Hf2 Y1 Zr1 (Pmm2, #25) (uniaxial strain ∥ [001]: +3.6%, transverse dimensions constant) was studied in r2SCAN, where its lowest optical phonon at the zone centre (negative if imaginary) equals 70.70 cm⁻¹.
Mg1 O3 Zn2 (P3m1, #156) (biaxially strained by +1.5% in the (0001) plane) was studied in PBE, where its volume equals 12.5 Å³/atom.
Se3 Ta1 Te1 W1 (P3m1, #156) (-2.4% strain applied along the [11-20] axis) was studied in PBE+D3(BJ), where its lattice constant a equals 3.394 Å, its lattice constant c equals 13.04 Å, its density equals 9.462 g/cm³, its mean distance to the nearest neighbour equals 2.589 Å, its shortest distance from Se to its first shell of neighbours equals 2.543 Å and its longest distance from Se to its first shell of neighbours equals 2.581 Å.
Within PBE, ordered Mg₀.₂Zn₀.₈S (R3m, #160) (biaxially strained by -1.5% in the (0001) plane) is found to have a strain normal to the (0001) plane of 0.949 %.
A free-standing 2D crystal of Bi1 P1 S3 was studied in HSE06@PBE, where its ionization energy equals 6.01 eV.
ordered Hf₀.₂₅Ti₀.₇₅Si (Pmc2₁, #26) was studied in r2SCAN+rVV10 (remark: doubtful: it includes the strain energy of another functional's geometry), where its energy relative to the Pm order with 30% unlike pairs equals 6.829 meV/atom.
H2 K1 Na1 Te2 (Pm, #6) was studied in r2SCANh, where its calculated band gap equals 3.27 eV.
Al1 O6 Pb2 Ta1 (P4/mmm, #123) ([001]–[110] shear strain: +1.5%) was studied in PBEsol, where its energy relative to the unstrained cell equals 0.927 meV/atom and its shear stress equals 1.629 GPa.
Ag1 Au1 Co1 Pb1 (R-3m, #166) (at 5 gigapascals) was studied in PBE, where its volume equals 17.6 Å³/atom.
In1 Sb1 Se3 (R3m, #160) (biaxially strained by +1.5% in the (0001) plane) was studied in GW (G0W0@PBE), where its calculated smallest direct gap equals 0.842 eV. When unstrained In1 Sb1 Se3 (Pnma) is measured, the band gap is 0.92 eV (optical measurement).
NaBiTi2O6 (R3) (+1.6% uniaxial strain along [0001]) was studied in r2SCAN (remark: without LO-TO splitting), where its top optical phonon equals 813 cm-1.
CoNiSb6 (C2/m) (+1% biaxial strain in the (001) plane) was studied in PET-OMat-S (machine-learned potential), where its volume equals 24.5 Å³/atom.
Al1 Co1 Ga1 Pd1 (P4mm, #99) was studied in PBE, where its density of states within about 0.2 eV of the Fermi level equals 0.442 states/eV per atom, its mean Fermi velocity equals 5.405 10⁵ m/s, its spin polarisation near the Fermi level equals 13.48 % and its largest spin moment on one atom equals 0.501 μB.
Ba1 O6 Sr1 Zr2 (P4/mmm, #123) was studied in PBE (remark: doubtful), where its hole mass (harmonic mean over directions) equals 1.257 m_e.
zircon-type CeVO₄ was studied in PBE, where its volume equals 14.7 Å³/atom. When CeVO4 (I41/amd) is measured, the volume is 14.83 Å³/atom (diffraction).
C2 Mo1 (P6₂22, #180) was studied in PBE (remark: without LO-TO splitting), where its top optical phonon equals 678 cm-1.